GFN1-xTB (tight binding) predicts that trigonal TaSi3C4 (P3m1, no. 156) has an elastic constant C33 of 367.2 GPa, an elastic constant C44 of 63.27 GPa, a Poisson's ratio (Hill average) of 0.284, a longitudinal speed of sound in a polycrystal of 7.423 km/s, a transverse speed of sound in a polycrystal of 4.080 km/s and an elastic Debye temperature of 593.0 K. PBEsol gives B2NP (P-4m2) (+3% uniaxial strain along [001]) an elastic constant C33 of 498.4 GPa, an elastic constant C44 of 231.8 GPa, an energy relative to the unstrained cell of 10.86 meV/atom, a uniaxial stress, positive in tension of 13.67 GPa, a Poisson's ratio (Hill average) of 0.135 and a longitudinal speed of sound in a polycrystal of 12.48 km/s. PBEsol predicts that α-KHF2 (I4/mcm, no. 140) (P = 4 GPa) has an elastic constant C33 of 67.57 GPa, an elastic constant C44 of 17.34 GPa, a Poisson's ratio (Hill average) of 0.328, a longitudinal speed of sound in a polycrystal of 5.277 km/s, a transverse speed of sound in a polycrystal of 2.670 km/s and an elastic Debye temperature of 389.7 K. PBEsol predicts that GaScIn2N4 (R-3m) has an elastic constant C33 of 383.1 GPa, an elastic constant C44 of 98.67 GPa, a Poisson's ratio (Hill average) of 0.272, a longitudinal speed of sound in a polycrystal of 6.816 km/s, a transverse speed of sound in a polycrystal of 3.817 km/s and an elastic Debye temperature of 561.0 K. r2SCAN predicts that tetragonal Ta3Al5 (P4/mmm, no. 123) has an elastic constant C33 of 236.1 GPa, an elastic constant C44 of 111.3 GPa and a Poisson's ratio (Hill average) of 0.279. PBEsol predicts that trigonal GaAl2N3 (P3m1, no. 156) has an elastic constant C33 of 424.4 GPa, an elastic constant C44 of 98.01 GPa, a Poisson's ratio (Hill average) of 0.258, a Vickers hardness (empirical estimate) of 17.26 GPa, a longitudinal speed of sound in a polycrystal of 9.071 km/s and a transverse speed of sound in a polycrystal of 5.183 km/s. PBEsol gives TaVN (P4/nmm) an elastic constant C33 of 503.6 GPa, an elastic constant C44 of 131.8 GPa, a Drude plasma energy (mean over directions) of 5.038 eV, a Drude plasma energy (in the basal plane) of 5.742 eV, a Drude plasma energy (along c) of 3.192 eV and a resistivity times mean free path, ρλ (mean over directions) of 11.29 10⁻¹⁶ Ω m². PBE+D3(BJ) gives brucite (MgH2O2) (+1% (0001) biaxial strain) an elastic constant C33 of 75.82 GPa, an elastic constant C44 of 29.68 GPa, an energy relative to the unstrained cell of 0.810 meV/atom, a mean in-plane stress, positive in tension of 1.986 GPa and a Poisson's ratio (Hill average) of 0.188. Experiment gives unstrained MgH2O2 (brucite, trigonal, P-3m1) a C33 of 46.3 GPa (single crystal, 300 K, Brillouin scattering) and a C44 of 21.7 GPa (single crystal, 300 K, Brillouin scattering). PBE predicts that trigonal ordered Sc0.5In0.5N (P3m1, no. 156) has an elastic constant C33 of 162.7 GPa, an elastic constant C44 of 47.27 GPa, a Poisson's ratio (Hill average) of 0.335, a longitudinal speed of sound in a polycrystal of 6.167 km/s, a transverse speed of sound in a polycrystal of 3.072 km/s and an elastic Debye temperature of 413.4 K. PBEsol gives tetragonal LuBi2O4I (P4/mmm, no. 123) an elastic constant C33 of 87.53 GPa, an elastic constant C44 of 31.70 GPa, a Poisson's ratio (Hill average) of 0.260, a longitudinal speed of sound in a polycrystal of 3.824 km/s, a transverse speed of sound in a polycrystal of 2.178 km/s and an elastic Debye temperature of 276.4 K. PBEsol gives hexagonal VN (P-6m2, no. 187) (lattice parameters set to TaN values) an elastic constant C33 of 432.3 GPa, an elastic constant C44 of 108.7 GPa, a Poisson's ratio (Hill average) of 0.042, a longitudinal speed of sound in a polycrystal of 7.307 km/s, a transverse speed of sound in a polycrystal of 5.054 km/s and an elastic Debye temperature of 744.5 K. Experiment gives VN (Fm-3m) a Poisson's ratio of 0.256 (film, VRH average of measured elastic constants). Experiment gives unstrained VN (NaCl type, Fm-3m) a Debye temperature of 527 K (298 K, diffraction, X-ray Debye-Waller factors). PBEsol predicts that tetragonal HfZr2TiN4 (I-4m2, no. 119) has an elastic constant C33 of 598.9 GPa, an elastic constant C44 of 130.9 GPa, a Poisson's ratio (Hill average) of 0.247, a longitudinal speed of sound in a polycrystal of 7.598 km/s, a transverse speed of sound in a polycrystal of 4.401 km/s and an elastic Debye temperature of 650.9 K. PBEsol gives trigonal SrMg2As2 (P-3m1, no. 164) an elastic constant C33 of 89.37 GPa, an elastic constant C44 of 41.93 GPa, a Poisson's ratio (Hill average) of 0.205, a longitudinal speed of sound in a polycrystal of 5.115 km/s, a transverse speed of sound in a polycrystal of 3.115 km/s and an elastic Debye temperature of 352.1 K. PBEsol gives rhombohedral ScAl2GaN4 (R-3m, no. 166) an elastic constant C33 of 549.0 GPa, an elastic constant C44 of 147.4 GPa, a Poisson's ratio (Hill average) of 0.213, a longitudinal speed of sound in a polycrystal of 9.615 km/s, a transverse speed of sound in a polycrystal of 5.804 km/s and an elastic Debye temperature of 908.3 K. r2SCAN predicts that trigonal Hf2ZrC2N (P3m1, no. 156) has an elastic constant C33 of 498.2 GPa, an elastic constant C44 of 197.1 GPa, a Drude plasma energy (mean over directions) of 5.369 eV, a Drude plasma energy (in the basal plane) of 5.839 eV, a Drude plasma energy (along c) of 4.277 eV and a resistivity times mean free path, ρλ (mean over directions) of 16.11 10⁻¹⁶ Ω m². PBEsol predicts that wurtzite MgS has an elastic constant C33 of 77.51 GPa, an elastic constant C44 of 17.67 GPa, a Poisson's ratio (Hill average) of 0.362, a longitudinal speed of sound in a polycrystal of 6.277 km/s, a transverse speed of sound in a polycrystal of 2.922 km/s and an elastic Debye temperature of 346.9 K. PBEsol gives calcite LuBO3 (R-3c, no. 167) an elastic constant C33 of 171.7 GPa, an elastic constant C44 of 69.28 GPa, a Poisson's ratio (Hill average) of 0.314, a longitudinal speed of sound in a polycrystal of 5.938 km/s, a transverse speed of sound in a polycrystal of 3.093 km/s and an elastic Debye temperature of 460.0 K. r2SCAN gives tetragonal WMoGe2Si2 (P4mm, no. 99) an elastic constant C33 of 462.6 GPa, an elastic constant C44 of 189.9 GPa, a Drude plasma energy (mean over directions) of 2.337 eV, a Drude plasma energy (in the basal plane) of 2.212 eV, a Drude plasma energy (along c) of 2.570 eV and a resistivity times mean free path, ρλ (mean over directions) of 59.62 10⁻¹⁶ Ω m². PBEsol gives tetragonal Ta3HfC4 (I4/mmm, no. 139) an elastic constant C33 of 715.9 GPa, an elastic constant C44 of 183.8 GPa, a Poisson's ratio (Hill average) of 0.219, a longitudinal speed of sound in a polycrystal of 6.589 km/s, a transverse speed of sound in a polycrystal of 3.954 km/s and an elastic Debye temperature of 581.9 K. PBEsol gives α-Ta2C (P-3m1) (at 6 GPa) an elastic constant C33 of 567.3 GPa, an elastic constant C44 of 148.2 GPa, a Poisson's ratio (Hill average) of 0.275, a longitudinal speed of sound in a polycrystal of 5.729 km/s, a transverse speed of sound in a polycrystal of 3.194 km/s and an elastic Debye temperature of 446.3 K. PBEsol gives tetragonal Ca3BN3 (P4/mmm, no. 123) (-2.4% (001) biaxial strain) an elastic constant C33 of 150.2 GPa, an elastic constant C44 of 9.72 GPa, an energy relative to the unstrained cell of 10.19 meV/atom, a mean in-plane stress, positive in tension of -4.937 GPa and a Poisson's ratio (Hill average) of 0.353. PBEsol predicts that Ti2VCN2 (I4mm) has an elastic constant C33 of 636.6 GPa, an elastic constant C44 of 180.6 GPa, a Drude plasma energy (mean over directions) of 5.591 eV, a Drude plasma energy (in the basal plane) of 6.395 eV, a Drude plasma energy (along c) of 3.464 eV and a resistivity times mean free path, ρλ (mean over directions) of 7.987 10⁻¹⁶ Ω m². PBEsol predicts that tetragonal ScCo2Si2 (I4/mmm, no. 139) has an elastic constant C33 of 302.6 GPa, an elastic constant C44 of 101.5 GPa, a Poisson's ratio (Hill average) of 0.261, a longitudinal speed of sound in a polycrystal of 7.414 km/s, a transverse speed of sound in a polycrystal of 4.215 km/s and an elastic Debye temperature of 589.5 K. r2SCAN predicts that hexagonal ZrWC2 (P-6m2, no. 187) has an elastic constant C33 of 639.1 GPa, an elastic constant C44 of 107.5 GPa, a Drude plasma energy (mean over directions) of 3.408 eV, a Drude plasma energy (in the basal plane) of 2.862 eV, a Drude plasma energy (along c) of 4.297 eV and a resistivity times mean free path, ρλ (mean over directions) of 26.66 10⁻¹⁶ Ω m². PBEsol gives trigonal SrBi2O6 (P-31m, no. 162) an elastic constant C33 of 80.65 GPa, an elastic constant C44 of 35.53 GPa, a Poisson's ratio (Hill average) of 0.304, a longitudinal speed of sound in a polycrystal of 4.291 km/s, a transverse speed of sound in a polycrystal of 2.275 km/s and an elastic Debye temperature of 300.3 K. PBEsol gives trigonal HfTi2C2N (P-3m1, no. 164) an elastic constant C33 of 522.8 GPa, an elastic constant C44 of 206.2 GPa, a Drude plasma energy (mean over directions) of 5.109 eV, a Drude plasma energy (in the basal plane) of 5.251 eV, a Drude plasma energy (along c) of 4.813 eV and a resistivity times mean free path, ρλ (mean over directions) of 12.89 10⁻¹⁶ Ω m². PBEsol gives rhombohedral ordered In0.5Al0.5N (R3m, no. 160) an elastic constant C33 of 344.9 GPa, an elastic constant C44 of 61.20 GPa, a Poisson's ratio (Hill average) of 0.300, a Vickers hardness (empirical estimate) of 11.30 GPa, a longitudinal speed of sound in a polycrystal of 6.913 km/s and a transverse speed of sound in a polycrystal of 3.693 km/s. PBEsol predicts that rhombohedral ordered RuGe0.25Si0.75 (R3, no. 146) has an elastic constant C33 of 398.0 GPa, an elastic constant C44 of 95.04 GPa, a Poisson's ratio (Hill average) of 0.297, a longitudinal speed of sound in a polycrystal of 6.384 km/s, a transverse speed of sound in a polycrystal of 3.430 km/s and an elastic Debye temperature of 482.4 K. LDA gives tetragonal IrHg2 (P4/mmm, no. 123) an elastic constant C33 of 264.2 GPa, an elastic constant C44 of 76.37 GPa, a Poisson's ratio (Hill average) of 0.325, a longitudinal speed of sound in a polycrystal of 3.686 km/s, a transverse speed of sound in a polycrystal of 1.877 km/s and an elastic Debye temperature of 228.9 K. PBEsol gives tetragonal PtS (P4_2/mmc, no. 131) (-1% (001) biaxial strain) an elastic constant C33 of 340.7 GPa, an elastic constant C44 of 29.96 GPa, an energy relative to the unstrained cell of 2.103 meV/atom, a mean in-plane stress, positive in tension of -1.564 GPa, a Poisson's ratio (Hill average) of 0.399 and a longitudinal speed of sound in a polycrystal of 4.372 km/s. PBEsol predicts that HfTaTi2N4 (I-4m2) has an elastic constant C33 of 664.0 GPa, an elastic constant C44 of 136.7 GPa, a Poisson's ratio (Hill average) of 0.252, a longitudinal speed of sound in a polycrystal of 7.260 km/s, a transverse speed of sound in a polycrystal of 4.181 km/s and an elastic Debye temperature of 638.0 K. PBEsol predicts that cristobalite-like BPO4 has an elastic constant C33 of 160.1 GPa, an elastic constant C44 of 62.11 GPa, a Poisson's ratio (Hill average) of 0.110, a longitudinal speed of sound in a polycrystal of 7.042 km/s, a transverse speed of sound in a polycrystal of 4.660 km/s and an elastic Debye temperature of 689.9 K.